DFT results

Crystal & Space group & System & Theory & Volume [Å³ per atom] & experiment \\
\hline
SnCuAg$_2$ & #156 & at 2.5 GPa & GGA-PBEsol & 17.1 & - \\
Au$_4$CeSi$_2$ & #65 & - & SevenNet-l3i5 (machine-learned potential) & 19.0 & - \\
Sn$_3$Si$_7$ & #119 & - & GFN1-xTB (tight binding) & 25.0 & - \\
Nb$_2$Ta$_2$CN$_3$ & #139 & under biaxial strain of -1.5% in the (001) plane & PET-OMAD-S (machine-learned potential) & 10.4 & - \\
cubic rhenium(VI) oxide & #221 & under biaxial strain of +1.5% in the (110) plane & WC & 13.5 & unstrained ReO3 (Pm-3m): volume 13.02 Å³/atom (diffraction) \\
In2Ga2Sb3P & R3m & +2% biaxial strain in the (0001) plane & PBE+D3 & 31.3 & - \\
GeSiO$_4$ & #150 & uniaxially strained by +1% along [0001] & GGA-PBEsol & 16.9 & - \\
B$_5$N$_2$As$_3$ & #44 & at 12 GPa & GGA-PBE & 9.8 & - \\
ZnSiN2 & R-3m & - & vdW-DF2 & 9.5 & - \\
ZrWSi$_2$ & #26 & - & MACE-MPA-0 (machine-learned potential) & 15.8 & - \\
BiCuS$_3$ & #12 & at 6 GPa & PET-OMAD-S (machine-learned potential) & 18.9 & - \\
AlInO$_3$ & #155 & uniaxially strained by +2.25% along [0001] & SevenNet-0 (machine-learned potential) & 11.0 & - \\